defect chalcopyrite HgAl2Se4 (space group I-4) | PBEsol | volume 25.3 Å³/atom [expt.: volume 24.99 Å³/atom (diffraction)]
CdMg4O5 (space group I-4m2), +4.5% shear strain between [001] and [100] | PBEsol | static dielectric constant 7.1